Calculated properties

monoclinic IO2 (space group P21/c)
functional: r2SCAN+rVV10
ρ_calc: 5.22 g cm⁻³
ΔE vs. competing phases: 52 meV per atom
energy of cohesion: 2.60 eV/atom
observed: density = 4.97 g/cm³

hexagonal La2RhSi3 (space group P6/mmm)
functional: r2SCAN
formation enthalpy: -0.99 eV/atom

hexagonal SmMgIn(21-31) slab (space group P-62m)
functional: r2SCAN
surface energy σ: 1.12 J/m²

rhombohedral Si2CO6 (space group R-3m)
functional: r2SCAN
net spin moment: 0.00 Bohr magnetons per atom

tetragonal FeVO4 (space group I41md)
functional: r2SCAN+U
formation enthalpy: -1.98 eV/atom
observed: FeVO4 (P-1): formation enthalpy = -277.72 kcal/mol (298 K)

orthorhombic MgTaO3F (space group Amm2)
functional: r2SCAN
formation enthalpy: -3.27 eV/atom

triclinic Sm3AuO6 (space group P-1)
functional: PBE
V/N: 14.8 Å³/atom
observed: volume = 14.46 Å³/atom (diffraction)

rhombohedral ordered GeSe0.5S0.5 (space group R3m)
functional: a fit to the RPA's screening (on r2SCAN's bands)
inverse screening radius: 1.22 Å⁻¹

4H-SnS2 (space group P63mc)
functional: HSE06
calculated minimum direct band gap: 2.24 eV
observed: SnS2 (P-3m1): smallest direct gap = 2.88 eV (optical measurement)

tetragonal Hf4Os3Ir (space group I4/mmm)
functional: r2SCAN
ρ_calc: 17.89 g cm⁻³
ΔE vs. competing phases: 44 meV per atom
energy of cohesion: 7.92 eV/atom
density of states at the Fermi level: 0.45 per eV per atom

hexagonal TaNiP (space group P-62m)
functional: r2SCAN
formation enthalpy: -0.74 eV/atom

monoclinic LiCrHfSe4 (space group P2/m)
functional: r2SCAN
net spin moment: 0.00 Bohr magnetons per atom

monoclinic SiPN3 (space group Cc)
functional: r2SCAN+rVV10
ρ_calc: 3.02 g cm⁻³
ΔE vs. competing phases: 6 meV per atom
energy of cohesion: 5.42 eV/atom

Mn3(BO3)2 (space group Cc)
functional: HSE06
maximum local magnetic moment: 4.15 μ_B
magnetic polarization J: 0.00 T
FM stabilisation energy against the most favourable competing order: -51 meV per magnetic atom

LiCo2RhO6 (space group R3)
functional: r2SCAN
net spin moment: 0.20 Bohr magnetons per atom

CeAuIn (space group P-62m)
functional: PBE
calculated band-gap energy: 0.00 eV